Compound & Space group & Case & experiment & Theory & Result \\
\hline
AlN & - & - & C33 395 GPa (wurtzite), C44 118 GPa, Poisson's ratio 0.239 (wurtzite), Vickers hardness 1230 kgf/mm² (wurtzite), longitudinal speed of sound 10.45 km/s (ceramic, sintered, 4-6 um grains, 1-2% voids), transverse speed of sound 6.36 km/s & PBE & C33 355.2 GPa; C44 112.2 GPa; Poisson's ratio from the Hill-averaged bulk and shear moduli 0.241; empirically estimated Vickers hardness 18.34 GPa; polycrystalline longitudinal elastic wave velocity v_l 10.55 km/s; transverse wave speed c_T in a polycrystalline solid 6.159 km/s \\
ZrNbO4 & P-4m2 & - & - & PBEsol & C33 312.6 GPa; C44 33.54 GPa; Poisson's ratio from the Hill-averaged bulk and shear moduli 0.336; polycrystalline longitudinal elastic wave velocity v_l 6.882 km/s; transverse wave speed c_T in a polycrystalline solid 3.421 km/s; Debye temperature (elastic) 519.0 K \\
CuAu-ordered GaInP2 & - & - & - & PBE & C33 104.5 GPa; C44 50.16 GPa; Poisson's ratio from the Hill-averaged bulk and shear moduli 0.255; empirically estimated Vickers hardness 5.912 GPa; polycrystalline longitudinal elastic wave velocity v_l 5.233 km/s; transverse wave speed c_T in a polycrystalline solid 3.001 km/s \\
α-GeTe & - & - & Poisson's ratio 0.25 (rhombohedral, ceramic, 300 K, derived from ultrasonic sound velocities), longitudinal speed of sound 3.384 km/s (rhombohedral, ceramic, 300 K, ultrasonic flaw detector), transverse speed of sound 1.74 km/s (polycrystal, 300 K, resonant ultrasound), Debye temperature 166 K (calorimetric, from liquid-helium-range heat capacity) & r2SCAN+rVV10 & C33 40.76 GPa; C44 34.38 GPa; Poisson's ratio from the Hill-averaged bulk and shear moduli 0.193; polycrystalline longitudinal elastic wave velocity v_l 3.505 km/s; transverse wave speed c_T in a polycrystalline solid 2.162 km/s; Debye temperature (elastic) 236.3 K \\
AgCuCl2 & R-3m & - & - & GFN1-xTB (tight binding) & C33 101.1 GPa; C44 25.45 GPa \\
CaLi5 & P6/mmm & - & - & LDA & C33 27.11 GPa; C44 8.98 GPa \\
Au2Y & P6/mmm & external pressure of 3 GPa & - & PBEsol & C33 115.0 GPa; C44 27.15 GPa; Poisson's ratio from the Hill-averaged bulk and shear moduli 0.404; polycrystalline longitudinal elastic wave velocity v_l 3.356 km/s; transverse wave speed c_T in a polycrystalline solid 1.350 km/s; Debye temperature (elastic) 167.3 K \\
AlGaIn2O6 & P-6m2 & - & - & PBEsol & C33 298.1 GPa; C44 101.9 GPa; Poisson's ratio from the Hill-averaged bulk and shear moduli 0.311; polycrystalline longitudinal elastic wave velocity v_l 6.961 km/s; transverse wave speed c_T in a polycrystalline solid 3.646 km/s; Debye temperature (elastic) 541.7 K \\